We ran DFT-HSE06 on K₂PtC₂ (P-3m1) and found that its computed band gap is 1.64 eV.

We ran r2SCAN+rVV10 on chalcopyrite ZnSnP₂ and found that its computed band gap is 1.28 eV. Experimentally, it has a band gap of 1.62 eV.

When Sr₂CoRu₃Si₄ (P-4m2) is calculated with DFT-r2SCAN, the computed band gap is 0.00 eV.

We ran DFT-HSE06 on Zr₇SnO₁₆ (P1) and found that its computed band gap is 5.36 eV.

We ran DFT-HSE06 on BaAg₂SiS₄ (I222) and found that its computed band gap is 1.96 eV. In the lab, BaAg2SiS4 (I-42m) shows a band gap of 2.2 eV (powder, diffuse reflectance).

When CsTlO₂ (P6₃/mmc) is calculated with DFT-HSE06, the computed band gap is 2.11 eV.

We ran DFT-HSE06 on CsTbW₂O₈ (C2/c) (remark: 4f levels left out) and found that its computed band gap is 4.97 eV.

When HfTeSe₄ (P2/m) is calculated with HSE06+D3, the computed band gap is 1.04 eV.

When WIn₃Al₈Sb₁₂ (P1) is calculated with DFT-HSE06, the computed band gap is 0.55 eV.

We ran DFT-HSE06 on Sm₂GeO₂(BO₃)₂ (C2/c) (remark: 4f levels left out) and found that its computed band gap is 6.07 eV.

We ran DFT-HSE06 on NaSrZrSbO₆ (F-43m) and found that its computed band gap is 5.47 eV.

We ran DFT-HSE06 on Bi₁₆Ti₁₅RuO₅₆ (P-1) and found that its computed band gap is 2.14 eV.